Task: estimate the BEEF-vdW result for LaMo2Si2C (P4/mmm).
Answer: mean atomic volume 16.5 A^3/atom

Task: estimate the PET-OMat-S (machine-learned potential) result for Mg2LaZn3 (P6/mmm).
Answer: mean atomic volume 20.7 A^3/atom

Task: estimate the r²SCAN result for CsRbCa2Sb2 (P4mm).
Answer: mean atomic volume 42.5 A^3/atom

Task: estimate the HSE06 result for Sr3CaAu4P4 (C2/m).
Answer: mean atomic volume 22.5 A^3/atom

Task: estimate the r²SCAN result for CoCuTi2 (Imm2).
Answer: mean atomic volume 13.6 A^3/atom

Q: What does rVV10 give for Mo3S3Se2Te (P3m1)?
A: The mean atomic volume is 20.6 A^3/atom.

Q: What does GGA-PBEsol give for NaIrS2 (R3m)?
A: The mean atomic volume is 17.9 A^3/atom.

Q: What does r²SCAN give for Tl2Se (P-3m1)?
A: The mean atomic volume is 33.3 A^3/atom.

Task: estimate the Stillinger-Weber (force field) result for CdZnSSe (P3m1) (biaxially strained by -2.4% in the (0001) plane).
Answer: mean atomic volume 23.0 A^3/atom

When unstrained AlPO4 (P3121) is measured, the volume is 12.86 Å³/atom (diffraction).
Task: estimate the r²SCAN result for cristobalite-type AlPO4 (I-4) (+1.5% uniaxial strain along [100]).
Answer: mean atomic volume 15.7 A^3/atom

Q: What does GGA-PBEsol give for Mo2RhAl9 (P312)?
A: The mean atomic volume is 14.9 A^3/atom.

Task: estimate the PET-OMat-S (machine-learned potential) result for Mn2CdZnO4 (I-42m) (remark: not the ground state).
Answer: mean atomic volume 14.3 A^3/atom

Experimentally, KZnSb (P63/mmc) has a volume of 31.24 Å³/atom (diffraction).
Task: estimate the LDA result for KZnSb (F-43m).
Answer: mean atomic volume 25.9 A^3/atom

Task: estimate the HSE06 result for MgCd3SeTe3 (R3m).
Answer: mean atomic volume 33.1 A^3/atom

Task: estimate the LDA result for NaSr2AcTe3Se (Pm).
Answer: mean atomic volume 33.1 A^3/atom

Task: estimate the PBE0-1/3 result for MgZn4STe4 (I-4).
Answer: mean atomic volume 27.6 A^3/atom

Q: What does GGA-PBEsol give for CaHfCu4Al2 (P-6m2)?
A: The mean atomic volume is 16.1 A^3/atom.

Q: What does SevenNet-l3i5 (machine-learned potential) give for La4Se3SCl4 (Pm)?
A: The mean atomic volume is 25.2 A^3/atom.

Q: What does GGA-PBEsol give for CuNbVO6 (P1)?
A: The mean atomic volume is 13.3 A^3/atom.

Task: estimate the r²SCAN result for Al3BN2P2 (Cm).
Answer: mean atomic volume 13.1 A^3/atom

Task: estimate the HSE06 result for ZnCd4SSe4 (Imm2).
Answer: mean atomic volume 27.0 A^3/atom

Task: estimate the GGA-PBEsol result for LiScO2 (I41/amd).
Answer: mean atomic volume 10.0 A^3/atom

Q: What does optB88-vdW give for Pd2P (Fm-3m)?
A: The mean atomic volume is 16.0 A^3/atom.

Task: estimate the PET-OMAD-S (machine-learned potential) result for Cu3Ga3SiSe8 (P-4).
Answer: mean atomic volume 21.9 A^3/atom